Task: estimate the PET-MAD-S 1.6 (machine-learned potential) result for K2MgH3F (Immm).
Answer: arithmetic mean of the Voigt and Reuss shear moduli 24.07 GPa, E_VRH 56.27 GPa, Poisson's ratio (Hill) 0.169, polycrystalline longitudinal sound velocity 5.619 km/s, transverse elastic wave velocity in the polycrystal 3.546 km/s and ΘD (elastic) 466.6 K

Task: estimate the PET-OMAD-S+D3(BJ) (machine-learned potential) result for Sc2AsPS8 (P1).
Answer: arithmetic mean of the Voigt and Reuss shear moduli 19.70 GPa, E_VRH 48.71 GPa, highest Γ-point phonon frequency of the simulation cell 588.9 1/cm, ScPS4–ScAsS4 mixing energy (P-1 endmembers as reference) 2.468 meV/atom and Poisson's ratio (Hill) 0.236

Q: What does LDA give for RbAlF2Cl2 (P4/mmm)?
A: The arithmetic mean of the Voigt and Reuss shear moduli is 38.17 GPa, the E_VRH is 94.81 GPa, the elastic stiffness c11 is 142.6 GPa, the elastic stiffness c12 is 21.36 GPa, the elastic stiffness c13 is 34.79 GPa and the elastic stiffness c33 is 91.32 GPa.

Q: What does GGA-PBEsol give for TlAlPo2 (I4/mcm)?
A: The arithmetic mean of the Voigt and Reuss shear moduli is 15.36 GPa, the E_VRH is 38.93 GPa, the elastic stiffness c11 is 38.25 GPa, the elastic stiffness c12 is 19.60 GPa, the elastic stiffness c13 is 19.46 GPa and the elastic stiffness c33 is 63.63 GPa.

Task: estimate the rVV10 result for InGa5Te4S2 (Cm).
Answer: arithmetic mean of the Voigt and Reuss shear moduli 13.53 GPa, E_VRH 34.18 GPa and Poisson's ratio (Hill) 0.263

Task: estimate the PET-MAD-S 1.6 (machine-learned potential) result for YZr3C2S2 (P3m1).
Answer: arithmetic mean of the Voigt and Reuss shear moduli 100.6 GPa, E_VRH 242.8 GPa, elastic stiffness c11 254.8 GPa, elastic stiffness c12 65.31 GPa, elastic stiffness c13 80.40 GPa and elastic stiffness c33 280.4 GPa

Q: What does PET-MAD-S 1.6 (machine-learned potential) give for NbMo2 intermetallic (P-3m1)?
A: The arithmetic mean of the Voigt and Reuss shear moduli is 71.45 GPa, the E_VRH is 185.9 GPa, the elastic stiffness c11 is 246.0 GPa, the elastic stiffness c12 is 105.7 GPa, the elastic stiffness c13 is 116.5 GPa and the elastic stiffness c33 is 234.4 GPa.

Q: What does r²SCAN give for the rubidium potassium silver chloride RbKAg2Cl6 (P-1)?
A: The arithmetic mean of the Voigt and Reuss shear moduli is 6.97 GPa, the E_VRH is 18.09 GPa, the KAgCl3–RbAgCl3 mixing energy (C2/c endmembers as reference) is -0.444 meV/atom, the Poisson's ratio (Hill) is 0.297, the polycrystalline longitudinal sound velocity is 2.743 km/s and the transverse elastic wave velocity in the polycrystal is 1.474 km/s.

Task: estimate the MACE-MPA-0 (machine-learned potential) result for the chromium zinc carbide Cr2ZnC (R-3m).
Answer: arithmetic mean of the Voigt and Reuss shear moduli 78.08 GPa, E_VRH 196.2 GPa, elastic stiffness c11 275.1 GPa, elastic stiffness c12 74.74 GPa, elastic stiffness c13 70.77 GPa and elastic stiffness c33 230.0 GPa

Task: estimate the EAM (force field) result for Pt2AuCu2Pd3 intermetallic (C2/m).
Answer: arithmetic mean of the Voigt and Reuss shear moduli 55.77 GPa, E_VRH 153.3 GPa, highest Γ-point phonon frequency of the simulation cell 225.0 1/cm, Pt2AuCu5–Pt2AuPd5 mixing energy (I4/mmm endmembers as reference) 1.849 meV/atom, Poisson's ratio (Hill) 0.375 and polycrystalline longitudinal sound velocity 4.292 km/s

Task: estimate the PET-OMat-S (machine-learned potential) result for the strontium palladium zinc silicide Sr2Pd3ZnSi4 (P-4m2).
Answer: arithmetic mean of the Voigt and Reuss shear moduli 35.77 GPa, E_VRH 94.36 GPa, elastic stiffness c11 135.0 GPa, elastic stiffness c12 48.54 GPa, elastic stiffness c13 70.05 GPa and elastic stiffness c33 139.2 GPa

Q: What does PET-MAD-S 1.6 (machine-learned potential) give for Ba2Sr2Au4As3P (C2)?
A: The arithmetic mean of the Voigt and Reuss shear moduli is 29.40 GPa, the E_VRH is 75.89 GPa, the highest Γ-point phonon frequency of the simulation cell is 273.4 1/cm, the BaSrAu2P2–BaSrAu2As2 mixing energy (I-4m2 endmembers as reference) is 3.501 meV/atom, the Poisson's ratio (Hill) is 0.291 and the polycrystalline longitudinal sound velocity is 3.537 km/s.

Task: estimate the GGA-PBEsol result for the indium gallium arsenide In5Ga2As7 (R3m).
Answer: arithmetic mean of the Voigt and Reuss shear moduli 28.61 GPa, E_VRH 73.72 GPa, elastic stiffness c11 99.98 GPa, elastic stiffness c12 39.03 GPa and elastic stiffness c13 33.24 GPa

Task: estimate the PET-MAD-S 1.6 (machine-learned potential) result for Pt3Cu2Al2 intermetallic (R3m).
Answer: arithmetic mean of the Voigt and Reuss shear moduli 59.39 GPa, E_VRH 158.4 GPa, elastic stiffness c11 232.8 GPa, elastic stiffness c12 120.1 GPa, elastic stiffness c13 108.4 GPa and elastic stiffness c33 291.5 GPa

Q: What does rigid-ion Morse (force field) give for the calcium magnesium titanium oxide CaMgTi2O6 (Pmn21)?
A: The arithmetic mean of the Voigt and Reuss shear moduli is 101.6 GPa, the E_VRH is 257.0 GPa, the highest Γ-point phonon frequency of the simulation cell is 851.4 1/cm, the Poisson's ratio (Hill) is 0.264, the polycrystalline longitudinal sound velocity is 8.943 km/s and the transverse elastic wave velocity in the polycrystal is 5.061 km/s.

Q: What does GGA-PBEsol give for Sc4Y4As4Bi3Sb (R3m)?
A: The arithmetic mean of the Voigt and Reuss shear moduli is 40.50 GPa, the E_VRH is 102.9 GPa, the elastic stiffness c11 is 122.2 GPa, the elastic stiffness c12 is 41.21 GPa, the elastic stiffness c13 is 57.88 GPa and the elastic stiffness c33 is 112.3 GPa.

Q: What does MACE-MPA-0 (machine-learned potential) give for K2TlCl3 (Immm)?
A: The arithmetic mean of the Voigt and Reuss shear moduli is 8.66 GPa, the E_VRH is 22.33 GPa, the Poisson's ratio (Hill) is 0.290, the polycrystalline longitudinal sound velocity is 3.030 km/s, the transverse elastic wave velocity in the polycrystal is 1.649 km/s and the ΘD (elastic) is 169.4 K.

Task: estimate the PET-MAD-S 1.6 (machine-learned potential) result for Pd3AgZn (C2/m).
Answer: arithmetic mean of the Voigt and Reuss shear moduli 40.27 GPa, E_VRH 109.9 GPa, Poisson's ratio (Hill) 0.365, polycrystalline longitudinal sound velocity 4.168 km/s, transverse elastic wave velocity in the polycrystal 1.923 km/s and ΘD (elastic) 261.4 K

Task: estimate the SevenNet-l3i5 (machine-learned potential) result for the cesium vanadium chloride CsVCl6 (F-43m).
Answer: arithmetic mean of the Voigt and Reuss shear moduli 1.85 GPa, E_VRH 4.92 GPa, elastic stiffness c11 6.44 GPa, elastic stiffness c12 4.13 GPa, elastic stiffness c44 2.53 GPa and Poisson's ratio (Hill) 0.333

Q: What does PET-OMat-S (machine-learned potential) give for Ti3W3Al2C4 (P3m1)?
A: The arithmetic mean of the Voigt and Reuss shear moduli is 112.6 GPa, the E_VRH is 281.1 GPa, the elastic stiffness c11 is 315.7 GPa, the elastic stiffness c12 is 87.38 GPa, the elastic stiffness c13 is 139.9 GPa and the elastic stiffness c33 is 318.9 GPa.

Task: estimate the SevenNet-0 (machine-learned potential) result for FeCo2Pt3Ni2 intermetallic (P4mm).
Answer: arithmetic mean of the Voigt and Reuss shear moduli 56.68 GPa, E_VRH 154.7 GPa, elastic stiffness c11 305.3 GPa, elastic stiffness c12 143.2 GPa, elastic stiffness c13 163.6 GPa and elastic stiffness c33 199.1 GPa

Task: estimate the vdW-DF-cx result for Nb2O5 (C2/m) (remark: doubtful: it relaxed to a cell whose proportions differ from the given one's by over 8%).
Answer: arithmetic mean of the Voigt and Reuss shear moduli 25.60 GPa, E_VRH 67.81 GPa, Poisson's ratio (Hill) 0.324, polycrystalline longitudinal sound velocity 5.138 km/s, transverse elastic wave velocity in the polycrystal 2.619 km/s and ΘD (elastic) 340.5 K
Experiment gives Nb2O5 (P2/m) a shear modulus of 58.5 GPa (polycrystal, 295 K, sonic resonance) and a Poisson's ratio of 0.32 (polycrystal, 295 K, sonic resonance). Experiment gives Nb2O5 (phase not stated) a Young's modulus of 171 GPa (ceramic, 298 K, extrapolated to zero porosity).

Task: estimate the PET-OMat-S+D3(BJ) (machine-learned potential) result for Ba2CaAlGaP4 (Cm).
Answer: arithmetic mean of the Voigt and Reuss shear moduli 29.92 GPa, E_VRH 74.77 GPa, highest Γ-point phonon frequency of the simulation cell 429.0 1/cm, Ba2CaAl2P4–Ba2CaGa2P4 mixing energy (C2/m endmembers as reference) 1.354 meV/atom, Poisson's ratio (Hill) 0.249 and polycrystalline longitudinal sound velocity 4.696 km/s

Q: What does MEAM (force field) give for TiNi4Al5 intermetallic (P4/mmm) (remark: doubtful: it relaxed to a cell whose proportions differ from the given one's by over 8%)?
A: The arithmetic mean of the Voigt and Reuss shear moduli is 78.65 GPa, the E_VRH is 201.7 GPa, the elastic stiffness c11 is 211.1 GPa, the elastic stiffness c12 is 103.0 GPa, the elastic stiffness c13 is 136.9 GPa and the elastic stiffness c33 is 223.9 GPa.

Q: What does SevenNet-0 (machine-learned potential) give for YMn3Ga4O12 (Im-3) (remark: not the ground state)?
A: The arithmetic mean of the Voigt and Reuss shear moduli is 82.80 GPa, the E_VRH is 215.2 GPa, the elastic stiffness c11 is 280.7 GPa, the elastic stiffness c12 is 128.3 GPa, the elastic stiffness c44 is 87.52 GPa and the highest Γ-point phonon frequency of the simulation cell is 598.1 1/cm.

Q: What does PET-OMat-S (machine-learned potential) give for the zirconium niobium antimonide Zr2NbSb (P4/mmm)?
A: The arithmetic mean of the Voigt and Reuss shear moduli is 47.49 GPa, the E_VRH is 125.2 GPa, the elastic stiffness c11 is 175.5 GPa, the elastic stiffness c12 is 97.47 GPa, the elastic stiffness c13 is 74.03 GPa and the elastic stiffness c33 is 192.6 GPa.

Q: What does SevenNet-0 (machine-learned potential) give for Ta2V2Si4AsP3 (I4mm)?
A: The arithmetic mean of the Voigt and Reuss shear moduli is 38.62 GPa, the E_VRH is 107.5 GPa, the highest Γ-point phonon frequency of the simulation cell is 440.6 1/cm, the TaVSi2As2–TaVSi2P2 mixing energy (P4mm endmembers as reference) is 30.94 meV/atom, the Poisson's ratio (Hill) is 0.392 and the polycrystalline longitudinal sound velocity is 5.553 km/s.

Task: estimate the SevenNet-l3i5 (machine-learned potential) result for Fe5Ir intermetallic (Cmmm).
Answer: arithmetic mean of the Voigt and Reuss shear moduli 73.27 GPa, E_VRH 189.5 GPa, Poisson's ratio (Hill) 0.293, polycrystalline longitudinal sound velocity 4.799 km/s, transverse elastic wave velocity in the polycrystal 2.597 km/s and ΘD (elastic) 376.8 K

Q: What does GGA-PBEsol give for In4AlP4Sb (I-4m2)?
A: The arithmetic mean of the Voigt and Reuss shear moduli is 30.13 GPa, the E_VRH is 78.16 GPa, the elastic stiffness c11 is 113.7 GPa, the elastic stiffness c12 is 30.40 GPa and the elastic stiffness c13 is 50.40 GPa.

Q: What does PET-MAD-S 1.6 (machine-learned potential) give for Sc3SiSe (P21/m)?
A: The arithmetic mean of the Voigt and Reuss shear moduli is 44.41 GPa, the E_VRH is 110.4 GPa, the Poisson's ratio (Hill) is 0.243, the polycrystalline longitudinal sound velocity is 5.977 km/s, the transverse elastic wave velocity in the polycrystal is 3.482 km/s and the ΘD (elastic) is 410.8 K.

Task: estimate the PET-OMat-S (machine-learned potential) result for Zr3Rh2NiGa3 intermetallic (P-62m).
Answer: arithmetic mean of the Voigt and Reuss shear moduli 55.83 GPa, E_VRH 147.9 GPa, elastic stiffness c11 210.7 GPa, elastic stiffness c12 87.42 GPa, elastic stiffness c13 124.3 GPa and elastic stiffness c33 170.4 GPa

Task: estimate the PET-MAD-S 1.6 (machine-learned potential) result for Ta4Pt intermetallic (P-1).
Answer: arithmetic mean of the Voigt and Reuss shear moduli 78.17 GPa, E_VRH 204.7 GPa, Poisson's ratio (Hill) 0.310, polycrystalline longitudinal sound velocity 4.018 km/s, transverse elastic wave velocity in the polycrystal 2.110 km/s and ΘD (elastic) 271.2 K